Computed values

According to r2SCAN, Mg5Ga2Al (space group P63/mmc, #194) has a nearest neighbours (Ga–Al) of 2.57 Å, a nearest neighbours (Mg–Al) of 2.72 Å and a nearest neighbours (Mg–Ga) of 2.76 Å.
According to r²SCAN+rVV10, PdSe2 (space group Cmce, #64) has a nearest neighbours (Pd–Se) of 2.50 Å.
According to r2SCAN, Ca2Pd3AgSb4 (space group P-4m2) has a unscreened plasma energy of free electrons of 3.88 eV, a least unscreened plasma energy over polarisations of 3.25 eV, a lowest plasmon of 2.23 eV, a width of clear window above plasmon of 0.00 eV, a plasmonic quality −ε1/ε2 at 633 nm of 0.64 and a sunlight absorbed by an opaque piece of 42 %.
At the r²SCAN+rVV10 level, Pr(NO3)(OH)2 (space group P21, #4) shows an electrons per atom (filled shells, O 2p) of 4.6 and a band centre from the valence band top (filled shells, O 2p) of -2.43 eV.
At the r2SCAN level, TbPdGa (space group Pnma, #62) shows a width of hyperbolic range of 0.00 eV and a mean interband ε2 from 800 to 2500 nm of 44.
Experiment gives GeO2 (P42/mnm) an electronic permittivity of 4.4 (along c). Experiment gives GeO2 (amorphous) a refractive index of 1.607 (at 589 nm). Experiment gives GeO2 (hexagonal, P3121) a size of the birefringence of 0.04. According to r²SCAN shifted to the HSE06 gap, GeO2 (space group Pna21, #33) has a refractive index at long wavelengths of 1.61, an electronic permittivity of 2.60, a refractive index at 589 nm of 1.63, a birefringence at long wavelengths of 0.020, a birefringence at 589 nm of 0.020 and a Abbe number of 52.
According to r2SCAN, Hf6C2ON3 (space group C2/m) has an interband ε2 (0.5 eV) of 47, an interband ε2 (0.75 eV) of 55, an interband ε2 (1 eV) of 53, an interband ε2 (1.25 eV) of 41, an interband ε2 (1.5 eV) of 21 and an interband ε2 (2 eV) of 7.4.
According to r²SCAN+U, Cs2U3TaO12 (space group C2/m, #12) has an elastic constant (C46) of 7.1 GPa.
According to r2SCAN, CaZrIr2 (space group P4/mmm, #123) has an absorption of a small sphere in water (400 to 700 nm) of 20 μm²/μm³ and an absorption of a small sphere in water (700 to 1350 nm) of 5.0 μm²/μm³.
At the r2SCAN level, Ba2Mg4Ge3Bi (space group P-4m2, #115) shows a volume of 26.4 Å³/atom.
According to r2SCAN, Cu6GaSi (space group Pmm2) has an electrons per atom (filled shells, Cu 3d) of 9.7, a band centre from the Fermi level (filled shells, Cu 3d) of -3.52 eV, an electrons per atom (filled shells, Ga 4s) of 1.3, a band centre from the Fermi level (filled shells, Ga 4s) of -7.40 eV, an electrons per atom (filled shells, Ga 4p) of 2.9 and a band centre from the Fermi level (filled shells, Ga 4p) of -4.05 eV.
According to r²SCAN + SOC, K6SrBr8 (space group Fm-3m, #225) has a valence spin splitting of 0.00 meV, a valence spin splitting coefficient α of 0.00 eV Å, a conduction spin splitting of 0.00 meV and a conduction spin splitting coefficient α of 0.00 eV Å.